DFT results

Calculations on HgInLi2 (No. 225) (external pressure of 2 GPa) with PET-OMat-S (machine-learned potential) yield a V/N of 17.7 Å^3/atom.

Calculations on Mn3Co4 (R-3m) with MEAM (force field) yield a V/N of 11.4 Å^3/atom.

Calculations on dyscrasite (Ag3Sb) (No. 25) (under biaxial strain of +0.5% in the (001) plane) with PET-OMAD-S (machine-learned potential) yield a V/N of 18.9 Å^3/atom. Measurements on unstrained Ag3Sb (Pmm2) find a volume of 18.93 Å³/atom (diffraction).

Calculations on BAl2As3 (P3m1) with PET-MAD-S 1.6 (machine-learned potential) yield a V/N of 19.9 Å^3/atom.